[LDA] Bi4S3Te3 (space group Cm): calculated widest gap near the Fermi level = 0.332 eV, calculated gap between filled and empty levels = 0.332 eV [experiment: Bi2Te1.5S1.5 (alloy, R-3m): band gap = 0.2 eV (ARPES at 10-80 K)]
[MS1] Ag₄NbO₁₂Ta₃ (space group Im-3m): hole mass (harmonic mean over directions) = 1.621 m_e
[MGGAC] Nb3Au (space group Pm-3n): density of states within about 0.4 eV of the Fermi level = 1.165 states/eV per atom
[r²SCAN] Ag₂Cu₇ (space group R-3), (11-20) face, 4.6 Å film: surface energy = 1.43 J/m²
[LDA] AlFe₆GaSi₄ (space group P6/mmm): density of states within about 0.4 eV of the Fermi level = 0.688 states/eV per atom, spin polarisation near the Fermi level = -49.99 %, shear modulus (Hill average) = 107.0 GPa, Young's modulus (Hill average) = 270.8 GPa, elastic constant C11 = 351.8 GPa, elastic constant C12 = 141.6 GPa
[HSE06] BaMg₆Sn₂ (space group P4/mmm), neutral barium vacancy (VBa), 36-atom cell (remark: doubtful): density of states within about 0.4 eV of the Fermi level = 0.320 states/eV per atom
[PET-OMat-S (machine-learned potential)] Ag₄Ca₃Pd₄Sr (space group Pmm2): energy of formation = -0.51 eV per atom
[r2SCAN+SOC] Hf₂MoN₂Ti (space group Amm2), substitutional sulfur impurity at the nitrogen site (SN) (next to 4 Hf, 1 Mo and 1 Ti), 1 in 8 (remark: doubtful: it includes the strain energy of another functional's geometry): substitution energy = 2.40 eV
[PBEsol] Li3NbO4 (space group I-43m): calculated widest gap near the Fermi level = 3.970 eV, calculated gap between filled and empty levels = 3.970 eV
[PET-OMat-S+D3(BJ) (machine-learned potential)] Cl₆KRb₂Rh (space group P-3m1), (10-10) face, 12.1 Å film: surface energy = 0.16 J/m²
[r²SCAN] BaPtZn₃ (space group Cmc2₁): lattice constant a = 4.364 Å, lattice constant b = 12.26 Å, lattice constant c = 8.176 Å, density = 8.027 g/cm³, mean distance to the nearest neighbour = 2.675 Å, shortest distance between two atoms = 2.513 Å
[rev-vdW-DF2] CGaHfTi (space group P-3m1): density of states within about 0.4 eV of the Fermi level = 0.369 states/eV per atom
[HSE06] HfO₆PtSr₂ (space group C2/m), neutral strontium vacancy (VSr), 30-atom cell (remark: doubtful: the run may have ended in a false, metastable or unconverged electronic or spin state): calculated widest gap near the Fermi level = 2.889 eV, calculated gap between filled and empty levels = 0.000 eV
[PET-OMat-S (machine-learned potential)] Co₄Mn (space group I4/m): shear modulus (Hill average) = 90.82 GPa, Young's modulus (Hill average) = 206.1 GPa, elastic constant C11 = 188.0 GPa, elastic constant C12 = 21.24 GPa, elastic constant C13 = 66.62 GPa, elastic constant C33 = 161.6 GPa
[BLYP] Ge₂NbSi₄W₂ (space group I4mm), (110) face, 6.9 Å film (remark: doubtful: it includes the strain energy of another functional's geometry): surface energy = 1.36 J/m²
[r²SCAN] Ag₃Al₄ (space group R-3m), (11-20) face, 7.4 Å film (remark: doubtful): density of states within about 0.2 eV of the Fermi level = 0.409 states/eV per atom